CeCr2CSi2 (P4/mmm): theory against experiment

Lattice constant c. Measurements give 5.287 Å (diffraction) and 5.29 Å (polycrystal, powder XRD). Calculations give 5.245 Å with r²SCAN and 5.21 Å with PBEsol.

Volume. Experiment gives 14.20 Å³/atom (diffraction). Calculations give 13.92 Å³/atom with PBE and 14.27 Å³/atom with r²SCAN.

Lattice constant a. In the lab it is 4.014 Å (diffraction) and 4.019 Å (polycrystal, powder XRD). Calculations give 3.97 Å with r²SCAN and 3.941 Å with PBEsol.